Computed values

PBE predicts that orthorhombic perovskite potassium metaniobate has a V/N of 13.4 Å³ per atom. Measurements on KNbO3 (Amm2) find a volume of 12.94 Å³/atom (diffraction).

PET-MAD-S 1.6 (machine-learned potential) gives Os<sub>4</sub>Li<sub>3</sub>Si<sub>3</sub> [C2/m] a G<sub>H</sub> of 84.54 GPa, a Hill-averaged Young's modulus of 217.6 GPa, an isotropic Poisson ratio (VRH) of 0.287, a speed of sound (longitudinal, polycrystalline) of 4.887 km s⁻¹, a v<sub>t</sub> (polycrystal) of 2.671 km s⁻¹ and a Debye temperature from elastic constants of 385.9 K.

PBEsol predicts that RbGeBrI2 [Cm] has a CBM effective mass of 0.26 m_e.

PBEsol gives BiSbS3 [C2] (+2% biaxial strain in the (001) plane) a V/N of 25.2 Å³ per atom.

r2SCAN gives MnPS<sub>3</sub> (manganese thiophosphate) [C2/m] a calculated lowest direct bandgap of 1.854 eV. In the lab, MnPS3 (C2/m) shows a band gap of 3.0 eV.

HSE06@PBE predicts that NaNbS<sub>2</sub> [P6<sub>3</sub>/mmc] has a calculated E<sub>g</sub> of 0.98 eV.

GFN1-xTB (tight binding) predicts that ordered Ge<sub>0.75</sub>Sn<sub>0.25</sub> [P6<sub>3</sub>mc] has a V/N of 26.2 Å³ per atom.

PET-MAD-S 1.6 (machine-learned potential) predicts that ordered Sc<sub>0.75</sub>Ga<sub>0.25</sub>N [P4/mmm] (remark: without LO-TO splitting) has a highest phonon wavenumber at q = 0 (without LO–TO splitting) of 685 1/cm.

PBEsol gives InBPSb [R3m] (remark: doubtful) an average ε<sub>∞</sub> of 13.71 and a long-wavelength refractive index n<sub>∞</sub> averaged over polarisation directions of 3.703.

PET-OMat-S (machine-learned potential) gives Sr<sub>2</sub>MnFeO<sub>6</sub> [Fm-3m] a G<sub>H</sub> of 79.72 GPa, a Hill-averaged Young's modulus of 196.7 GPa, a stiffness matrix element C11 of 222.3 GPa, a stiffness matrix element C12 of 73.67 GPa, a stiffness matrix element C44 of 83.53 GPa and an isotropic Poisson ratio (VRH) of 0.234.

HSE06@PBE predicts that GeSi5N8 [Pm] (+4.5% shear strain between [010] and [001]) has a calculated lowest direct bandgap of 5.777 eV.

SevenNet-0+D3(BJ) (machine-learned potential) predicts that TiSiO<sub>4</sub> (titanium orthosilicate) [I4<sub>1</sub>md] has a bulk modulus B of 271 GPa.

LDA gives In<sub>2</sub>NSb [P-4m2] a ΔH<sub>f</sub> of 0.13 eV atom⁻¹.

PBE predicts that Pb<sub>2</sub>ZrNbO<sub>6</sub> [P4/mmm] (at 9 gigapascals) has a cell length a of 4.068 Å, a lattice parameter c of 8.145 Å, a ρ<sub>calc</sub> of 8.554 g/cm3, an average distance from each atom to its closest neighbor of 2.188 Å and an avg. NN distance at the Nb site (6 neighbors) of 2.019 Å.

HSE06@PBE predicts that a 2D sheet of SnSe (stannous selenide) has an electron affinity of 3.20 eV.

PBEsol gives CeScSi-type GdTiGe ((001) in-plane biaxial strain of -3%, no out-of-plane cell relaxation) a N(E) within ~0.2 eV of E<sub>F</sub> of 0.995 states/eV per atom, a spin polarisation near the Fermi level of -11.26 %, a largest single-site spin moment (m<sub>max</sub>) of 7.031 μ_B, a strain-induced change in total energy of 25.34 meV/atom and an average in-plane normal stress (+ tensile, − compressive) of -6.608 GPa.

PBEsol gives SiO2 [P6222] (+1% uniaxial strain along [0001]) a V/N of 13.9 Å³ per atom. When unstrained SiO2 (P6222) is measured, the volume is 13.23 Å³/atom (diffraction).

PBEsol predicts that CrNbCSi [R3m] (at 4.5 GPa) has a N(E) within ~0.2 eV of E<sub>F</sub> of 0.945 states/eV per atom, an average Fermi velocity of 2.616 10⁵ m/s, a largest single-site spin moment (m<sub>max</sub>) of 0.064 μ_B and a spin polarisation near the Fermi level of -4.39 %.

LDA gives CoCuSn2 [P-6m2] (-1% uniaxial strain along [11-20]) a calculated E<sub>g</sub> of 0.00 eV.

MACE-MPA-0+D3(BJ) (machine-learned potential) predicts that ice VIII (dihydrogen monoxide) [I4<sub>1</sub>/amd] has a V/N of 6.7 Å³ per atom. In experiments on H2O (I41/amd), the volume is 6.20 Å³/atom (diffraction).

PBE+D3(BJ) predicts that InGaSe<sub>2</sub>Te [R3m] (remark: doubtful) has a N(E) within ~0.2 eV of E<sub>F</sub> of 0.263 states/eV per atom.

PET-OMat-S (machine-learned potential) gives TiS (titanium monosulphide) [R-3m] a ΔH<sub>f</sub> of -1.34 eV atom⁻¹. In experiments on TiS (NiAs type, P63/mmc), the formation enthalpy is -271.96 kJ/mol, or -1.4093 eV/atom (298 K).

PBEsol gives Sr<sub>2</sub>TiN<sub>2</sub>I<sub>2</sub> [I4/mmm] (at 10 gigapascals) a V/N of 18.9 Å³ per atom.

PBE+D3 gives KLaSn2O6 [P4/mmm] (-2% uniaxial strain along [001]) (remark: doubtful) a harmonic mean of the directional hole effective masses of 1.803 m_e.

HSE06@PBE predicts that a 2D sheet of ordered BiInSe<sub>1.5</sub>Te<sub>0.5</sub>S (remark: doubtful) has a VBM depth below vacuum of 6.44 eV.

PBE predicts that ordered YSc<sub>0.5</sub>Ga<sub>0.5</sub>N<sub>2</sub> [P2/m] (lattice fixed to that of Y<sub>2</sub>ScInN<sub>4</sub>) has a calculated E<sub>g</sub> of 0.60 eV.

PBEsol predicts that Ti2CuAl [Cmmm] (+2.4% uniaxial strain along [100]) has a calculated E<sub>g</sub> of 0.00 eV.

PBE predicts that Ti<sub>2</sub>N<sub>2</sub>O [Cc] has a cell length a of 8.778 Å, a cell length b of 5.166 Å, a lattice parameter c of 5.563 Å, a ρ<sub>calc</sub> of 4.359 g/cm3, an average distance from each atom to its closest neighbor of 1.888 Å and a conventional unit-cell parameter β of 122.4 degrees.

r2SCAN gives HfSi<sub>2</sub>N<sub>4</sub> [Cc] (remark: doubtful) a harmonic mean of the directional hole effective masses of 2.435 m_e.

PBE+D3(BJ) gives CdGe<sub>2</sub>CuO<sub>4</sub> [Pmm2] (at 6 gigapascals) a V/N of 11.8 Å³ per atom.

PET-MAD-S 1.6+D3(BJ) (machine-learned potential) gives ordered In<sub>0.5</sub>Ga<sub>0.5</sub>S<sub>0.5</sub>Se<sub>0.5</sub> [P-6m2] a softest optical mode frequency at q = 0 (negative if unstable) of 22.02 1/cm.

EAM (force field) predicts that γ-TiCu [P4/nmm] (at 6 gigapascals) (remark: without LO-TO splitting) has a highest phonon wavenumber at q = 0 (without LO–TO splitting) of 292 1/cm.